monoclinic sodium thallium technetium oxide NaTl3Tc2O8 (C2/m, No. 12) by r²SCAN → mean atomic volume 17.6 Å³/atom
cubic NbAl10 intermetallic (Fd-3m, No. 227) by r²SCAN → mean atomic volume 17.7 Å³/atom
tetragonal lanthanum yttrium ruthenium phosphide LaYRu4P4 (P4/mmm, No. 123) by r²SCAN → mean atomic volume 16.7 Å³/atom
tetragonal VW2Ru9 intermetallic (P4/mmm, No. 123) by r²SCAN → mean atomic volume 13.9 Å³/atom
orthorhombic ThSiH (Cmcm, No. 63) by r²SCAN → mean atomic volume 16.7 Å³/atom
SrPaMoO6 (P-31c) by r²SCAN → mean atomic volume 15.5 Å³/atom
tetragonal barium platinum oxide BaPt2O4 (I41/a, No. 88) by r²SCAN → mean atomic volume 14.8 Å³/atom
monoclinic ethanenitrile (P21/c, No. 14) by r²SCAN+rVV10 → mean atomic volume 9.6 Å³/atom [experiment: volume 9.72 Å³/atom (293 K, diffraction)]
orthorhombic YMg2Ni intermetallic (Cmcm, No. 63) by r²SCAN → mean atomic volume 20.7 Å³/atom
tetragonal MnRh2Pt intermetallic (P4/mmm, No. 123) by r²SCAN → mean atomic volume 14.1 Å³/atom
Y2ScZn3 (P-3m1) by r²SCAN → mean atomic volume 21.3 Å³/atom
Hg2OsF8 (P-1) by r²SCAN → mean atomic volume 14.7 Å³/atom
monoclinic Cs2Tl2Te2Se (C2/m, No. 12) by r²SCAN+rVV10 → mean atomic volume 42.5 Å³/atom
orthorhombic Mg5AgIn2 intermetallic (Imm2, No. 44) by r²SCAN → mean atomic volume 21.4 Å³/atom
cubic Sc2FeCu intermetallic (Fm-3m, No. 225) by r²SCAN → mean atomic volume 16.4 Å³/atom
cubic SrCaPdAg intermetallic (F-43m, No. 216) by r²SCAN → mean atomic volume 25.4 Å³/atom